According to HSE06, a tungsten dopant on a zirconium site (W_Zr) in Bi2FeSc3Zr3 [P-62m] (16.7% W substitution) (remark: doubtful: the cells may differ in a second way, such as a distortion that only some of them made, so their differences needn't come from the stated change) has an average DOS within approximately ±0.4 eV of the Fermi level of 0.555 states/eV per atom. At the r2SCAN+rVV10 level, a hafnium dopant on a titanium site (Hf_Ti) (next to 2 As, 3 Ga and 10 Ti) in As3Ga3Ti10 [P-62m] (1 of 20 replaced) shows an average DOS within approximately ±0.4 eV of the Fermi level of 0.671 states/eV per atom. At the PBEsol level, a neutral Al-on-Ni antisite in Ir2CoNiAl4 [P4/mmm] (32-atom cell) shows an average DOS within approximately ±0.4 eV of the Fermi level of 0.424 states/eV per atom, a spin polarization ratio near the Fermi energy of 2.90 %, a net magnetic moment of the simulation cell (spin only) of 1.188 μ_B and a largest atomic spin magnetic moment of 0.422 μ_B. According to r2SCAN, Co8HfRu2Zr [P-4m2] has an average DOS within approximately ±0.4 eV of the Fermi level of 0.988 states/eV per atom, a spin polarization ratio near the Fermi energy of -55.03 %, a largest atomic spin magnetic moment of 1.777 μ_B and an energy of mixing ΔE_mix (reference states: ZrRuCo4 and HfRuCo4, both in space group F-43m) of 0.235 meV/atom. At the r2SCAN level, BiIn3SSeTe4 [Cm] shows an average DOS within approximately ±0.4 eV of the Fermi level of 0.275 states/eV per atom. At the r2SCAN level, AgBa3Sr [Pm-3m] shows an average DOS within approximately ±0.4 eV of the Fermi level of 1.287 states/eV per atom. Experimentally, Fe6Ga6Y (alloy, I4/mmm) has an ordered moment of 1.68 μB (for Fe, 15 K, neutron powder diffraction). At the HSE06 level, Fe6Ga6Y [Immm] shows an average DOS within approximately ±0.4 eV of the Fermi level of 0.335 states/eV per atom, a spin polarization ratio near the Fermi energy of -15.27 % and a largest atomic spin magnetic moment of 2.879 μ_B. At the HSE06 level, a silver dopant on a copper site (Ag_Cu) (site 3 of 3) in Cu2NiZn3 [P-3m1] (1 of 12 replaced) shows an average DOS within approximately ±0.4 eV of the Fermi level of 0.265 states/eV per atom. At the MS1 level, Ga substituting for Au (4-fold site) in Ba2PdAu3Zn4 [P-4m2] (1 in 12) shows an average DOS within approximately ±0.4 eV of the Fermi level of 0.463 states/eV per atom. According to BLYP, Hf substituting for Zr in ZrMoAl6 [P4/mmm] (1 in 4) has an average DOS within approximately ±0.4 eV of the Fermi level of 0.394 states/eV per atom. According to r2SCAN+rVV10, a platinum dopant on a silver site (Pt_Ag) (site 2 of 3) in Ag5Cu4 [C2/m] (1 of 20 replaced) has an average DOS within approximately ±0.4 eV of the Fermi level of 0.293 states/eV per atom. At the HISS level, neutral antisite bismuth on the platinum sublattice (Bi_Pt) (site 4 of 4) in BiPt9Sn2 [P4/mmm] (supercell of 24 atoms) shows an average DOS within approximately ±0.4 eV of the Fermi level of 0.386 states/eV per atom. At the PBEsol level, Ca2RuIrSn4 [Amm2] shows an average DOS within approximately ±0.4 eV of the Fermi level of 0.464 states/eV per atom. According to r2SCAN+SOC, Sc3Ir2Cu [Cmmm] has an average DOS within approximately ±0.4 eV of the Fermi level of 0.488 states/eV per atom. According to PBEsol, an indium dopant on a magnesium site (In_Mg) (site 2 of 4) in Ag4Ca3Mg7 [C2/m] (1 of 21 replaced) has an average DOS within approximately ±0.4 eV of the Fermi level of 0.525 states/eV per atom. According to PBEsol, a neutral La vacancy in LaMnNP [P4/nmm] (32-atom cell) has an average DOS within approximately ±0.4 eV of the Fermi level of 0.407 states/eV per atom, a spin polarization ratio near the Fermi energy of 2.68 %, a net magnetic moment of the simulation cell (spin only) of 11.69 μ_B and a largest atomic spin magnetic moment of 1.499 μ_B.